Computed values

Task: estimate the DFT-PBE result for AgCd$_{2}$CCl in P4/mmm, #123.
Answer: effective mass of electrons 0.17 m₀

Task: estimate the DFT-PBEsol result for Sn$_{2}$ZrTiO$_{6}$ in Amm2, #38.
Answer: effective mass of electrons 0.32 m₀

Task: estimate the DFT-PBE result for W3MoS7Se in P3m1 (-0.5% uniaxial strain along [1-100]) (remark: doubtful).
Answer: effective mass of electrons 0.60 m₀

Q: What does WC give for NaI in Fm-3m?
A: The effective mass of electrons is 0.26 m₀.

Task: estimate the GFN1-xTB (tight binding) result for GeSi$_{6}$C$_{7}$ in R3m, #160 (keeping the SnSi$_{6}$C$_{7}$ lattice).
Answer: effective mass of electrons 0.65 m₀

Q: What does DFT-r2SCAN give for Mg2LaTe3F in P-6m2?
A: The effective mass of electrons is 0.45 m₀.

Q: What does DFT-PBEsol give for Zn$_{6}$S$_{5}$Se in P3m1, #156 ((0001) biaxial strain, ε = -1.5%)?
A: The effective mass of electrons is 0.16 m₀.

Task: estimate the DFT-PBEsol result for Pb$_{2}$HfSnO$_{6}$ in P4/mmm, #123.
Answer: effective mass of electrons 0.28 m₀

Q: What does RPBE+D3 give for ordered In$_{0.5}$Al$_{0.5}$N in Pmn2$_{1}$, #31?
A: The effective mass of electrons is 0.18 m₀.

Task: estimate the AM05 result for CoMgAl$_{4}$O$_{8}$ in F$\bar{4}$3m, #216 (remark: doubtful).
Answer: effective mass of electrons 2.75 m₀

Task: estimate the DFT-PBE result for Pb$_{2}$ZrTiO$_{6}$ in Pmm2, #25 (remark: doubtful).
Answer: effective mass of electrons 1.14 m₀

Q: What does optB86b-vdW give for a nanosheet of BiSbSe$_{3}$?
A: The effective mass of electrons is 0.11 m₀.

Task: estimate the GLLB-SC result for SiWO$_{5}$ in Pm, #6 ((001) biaxial strain, ε = +0.5%) (remark: doubtful).
Answer: effective mass of electrons 1.78 m₀

Q: What does DFT-PBEsol give for Mg$_{4}$Zn$_{3}$O$_{7}$ in R$\bar{3}$m, #166 (+2.25% [0001] uniaxial strain, lateral dimensions fixed)?
A: The effective mass of electrons is 0.28 m₀.

Task: estimate the DFT-PBE result for Pb$_{6}$SeS$_{5}$ in C2/m, #12 ((010) biaxial strain, ε = +0.75%).
Answer: effective mass of electrons 0.16 m₀

Task: estimate the DFT-PBE result for cubic SrTiO$_{3}$.
Answer: effective mass of electrons 0.58 m₀
Experiment gives it an electron mass of 1.5 mₑ (a cyclotron mass, at a low temperature, by quantum oscillations, on electron-doped single crystals).

Q: What does DFT-PBE give for SrPbTi$_{2}$O$_{6}$ in I$\bar{4}$2m, #121 ((001) biaxial strain, ε = -0.5%) (remark: doubtful: the result may have an error that comes from the set-up or the analysis)?
A: The effective mass of electrons is 0.65 m₀.

Q: What does PW91 give for Ge2SSe in P21/m (-2.4% uniaxial strain along [100])?
A: The effective mass of electrons is 0.24 m₀.

Task: estimate the DFT (LDA) result for NaCuHfN$_{2}$ in P$\bar{4}$m2, #115.
Answer: effective mass of electrons 0.29 m₀

Q: What does GLLB-SC give for tetragonal BaTiO3 in P4mm (-1% uniaxial strain along [100])?
A: The effective mass of electrons is 0.82 m₀.
Experimentally, unstrained BaTiO3 (P4mm) has an electron mass of 6.5 m_e.

Task: estimate the DFT-PBE result for LiHV2O6 in R3 (remark: doubtful).
Answer: effective mass of electrons 2.21 m₀

Task: estimate the DFT-PBEsol result for Cd$_{3}$SeTe$_{2}$ in Cm, #8 (uniaxial strain ε = -0.5% along [001]) (remark: doubtful: the differences between the cells may be largely numerical noise or rounding).
Answer: effective mass of electrons 0.05 m₀

Task: estimate the DFT-PBEsol result for ordered ZnSe$_{0.5}$Te$_{0.5}$ in P3m1, #156.
Answer: effective mass of electrons 0.09 m₀

Task: estimate the GLLB-SC result for Cs$_{2}$TeSe$_{2}$ in Cmc2$_{1}$, #36.
Answer: effective mass of electrons 0.51 m₀